α-Mg3Sb2 by DFT (PBE) → bulk modulus 43 GPa [measured: bulk modulus 36.4 GPa (resonant ultrasound spectroscopy)]
Al2InN3 (space group I-4m2, no. 119) by DFT (PBEsol) → bulk modulus 178 GPa
KLaS2 (space group R-3m) by DFT (PBEsol) → bulk modulus 40 GPa
half-Heusler LuPdSb by PET-OMAD-S (machine-learned potential) → bulk modulus 90 GPa
As3In4N (space group P-43m, no. 215) by DFT (PBEsol) → bulk modulus 67 GPa
Cu2Li (space group P6/mmm, no. 191) by DFT (PBEsol) → bulk modulus 89 GPa
zincblende GaP by DFT-LDA → bulk modulus 91 GPa [measured: bulk modulus 89.3 GPa]
AlBN2 (space group R3m, no. 160), (0001)-plane biaxial strain: -0.8% by DFT (PBEsol) → bulk modulus 266 GPa
AgGeLi (space group P6_3/mmc, no. 194) by r2SCAN meta-GGA → bulk modulus 65 GPa
AlBP2 (space group P-4m2), -1% uniaxial strain along [100] by DFT (PBEsol) → bulk modulus 118 GPa
BPS4 (space group I-4) by PET-OMAD-S (machine-learned potential) → bulk modulus 43 GPa
γ-TiAl (space group P4/mmm) by DFT (PBEsol) → bulk modulus 120 GPa [measured: TiAl (γ, P4/mmm): bulk modulus 110 GPa (298 K)]